Computed values

Within r2SCAN meta-GGA, monoclinic MoTaW2 [No. 10] is found to have an atomic volume of 16 A^3/atom.
Within rigid-ion Morse (force field), rhombohedral Mg3O8Sn2Zn [No. 166] (-0.8% uniaxial strain along [0001]) is found to have an atomic volume of 11 A^3/atom.
Within MACE-MPA-0 (machine-learned potential), BaSrTi2O6 [Fm-3m] (+1.5% biaxial strain in the (001) plane) is found to have an atomic volume of 13 A^3/atom.
Within PET-MAD-S 1.6 (machine-learned potential), trigonal MoN2W [No. 156] (-2% biaxial strain in the (10-10) plane) is found to have an atomic volume of 12 A^3/atom.
Within DFT (PBEsol), trigonal AlBGaSb3 [No. 156] is found to have an atomic volume of 25 A^3/atom.
Within PET-OMat-S (machine-learned potential), tetragonal CoFe9Pd2 [No. 123] (-0.75% biaxial strain in the (001) plane) is found to have an atomic volume of 12 A^3/atom.
trigonal AgAl12CuIr2 [No. 156] (at 20 GPa) was studied in DFT (PBEsol), where its atomic volume equals 14 A^3/atom.
trigonal Se3Sn2Te3Ti [No. 156] was studied in PBE+D3(BJ), where its atomic volume equals 26 A^3/atom.
Within DFT (PBEsol), alpha-Ga4GeO8 [No. 12] (+2% biaxial strain in the (010) plane) is found to have an atomic volume of 11 A^3/atom. In the lab, unstrained Ga4GeO8 (C2/m) shows a volume of 10.84 Å³/atom (diffraction).
trigonal Mo2SSe7W2 [No. 156] was studied in GFN1-xTB (tight binding), where its atomic volume equals 19 A^3/atom.
Within DFT (PBEsol), rhombohedral Ga3InO6 [No. 146] (+0.75% uniaxial strain along [0001]) is found to have an atomic volume of 10 A^3/atom.
Within DFT (PBEsol), monoclinic AlAs4Ga3 [No. 6] (+1% biaxial strain in the (001) plane) is found to have an atomic volume of 23 A^3/atom.